First-principles data

rhombohedral NaS2Yb (No. 166) / r²SCAN, corrected for spin-orbit coupling / formation enthalpy: -1.93 eV per atom
Zn2Te3O8 (C2/c) / DFT-PBE / formation enthalpy: -1.14 eV per atom; vs experiment: formation enthalpy = -1722 kJ/mol (powder, 298.15 K, acid-solution calorimetry in 5 N HCl)
alpha-IrV / r²SCAN+rVV10 / formation enthalpy: -0.60 eV per atom
tetragonal OPb (No. 129) / r²SCAN+rVV10, corrected for spin-orbit coupling / formation enthalpy: -1.16 eV per atom; vs experiment: formation enthalpy = -217.3 kJ/mol (litharge, 298 K)
zinc-blende GaN / r²SCAN+D4 / formation enthalpy: -0.71 eV per atom; vs experiment: GaN (P63mc): formation enthalpy = -130 kJ/mol (a quantity whose measured values have been debated)
double perovskite AgBr6Cs2Tl / optB86b-vdW / formation enthalpy: -1.07 eV per atom
phenakite-type BeF4Li2 / rVV10 / formation enthalpy: -3.25 eV per atom; vs experiment: formation enthalpy = -2274 kJ/mol (298 K)
monoclinic CdGe2Na2S6 (No. 9) / PBE+D3 / formation enthalpy: -0.71 eV per atom
pyrite-type MnTe2 / DFT (r2SCAN) / formation enthalpy: -0.41 eV per atom; vs experiment: formation enthalpy = -30 kcal/mol (298 K)
cubic S4Tl3V (No. 217) / revPBE / formation enthalpy: -0.62 eV per atom
cubic FLi (No. 225) / r²SCAN+rVV10 / formation enthalpy: -3.20 eV per atom; vs experiment: formation enthalpy = -146.3 kcal/mol (rock-salt)
monoclinic AsNaS2 (No. 14) / vdW-DF-cx / formation enthalpy: -0.64 eV per atom
cubic perovskite CaO3Ti / LAK / formation enthalpy: -3.38 eV per atom; vs experiment: CaO3Ti (Pnma): formation enthalpy = -1660.6 kJ/mol, or -3.4422 eV/atom (298 K)
PbCl2-type BaBr2 / LAK / formation enthalpy: -2.53 eV per atom; vs experiment: formation enthalpy = -757.3 kJ/mol (298 K)
FeSi-type AlPt / BLYP / formation enthalpy: -1.07 eV per atom; vs experiment: formation enthalpy = -199.9 kJ/mol (quoted from the de Boer and Pretorius compilations)
Rh2FeSn (I4/mmm) / r²SCAN+rVV10 / formation enthalpy: -0.40 eV per atom